TlGeI3 [Pnma]; r2SCAN+rVV10; volume per atom: 35.9 Å^3/atom
NbWS4 [Pmmn]; rev-vdW-DF2; heat of formation: -1.01 eV per atom
SrCuScTe3(011) slab [Cmcm]; r2SCAN+rVV10; electron affinity χ from a semilocal functional: 4.49 eV; ionization energy (IE) calculated with a semilocal XC functional: 4.85 eV
CsSn2Br5 [I4/mcm]; HSE06; calculated smallest direct band-gap energy Eg,dir: 3.30 eV; vs experiment: band gap 3.3 eV (powder, diffuse reflectance)
CdAlSbSe [Pca2_1]; HSE06; calculated smallest direct band-gap energy Eg,dir: 1.78 eV
Mn3CrSe6 [R-3]; r2SCAN+rVV10; net magnetization: 1.50 μ_B/atom
Ni7O8 [Fm-3m]; r2SCAN+U; density: 6.27 g/cm³; energy above the convex hull of competing phases: -15 meV/atom
Mn6Au(P3O10)(P2O7)2 [P2_1/m]; r2SCAN+U; calculated bandgap energy: 1.48 eV
SnV4O12 [C2], (310) surface; r2SCAN (remark: may be polar); surface energy σ: 0.58 J/m^2
NaDyW2O8 [I-4]; HSE06 (remark: 4f levels left out); calculated smallest direct band-gap energy Eg,dir: 5.52 eV; calculated fundamental gap including spin–orbit effects: 5.41 eV
Ca3Bi2O7(310) slab [Cmc2_1]; r2SCAN+rVV10 (remark: perhaps lowered by a distortion); surface energy σ: 0.87 J/m^2
CsAgTe [Pmma]; r2SCAN+rVV10; volume per atom: 39.5 Å^3/atom
Ba2MnO4 [I4/mmm]; r2SCAN; net magnetization: 0.00 μ_B/atom
Zr2Zn3Ga(11-23) slab [R-3m]; r2SCAN; surface energy σ: 1.71 J/m^2
BaZn2O3 [Cmc2_1]; r2SCAN; calculated smallest direct band-gap energy Eg,dir: 2.40 eV
Ag16Cu8PdO4(PO4)7 [P1], (110) surface; r2SCAN (remark: perhaps lowered by a distortion); surface energy σ: 0.47 J/m^2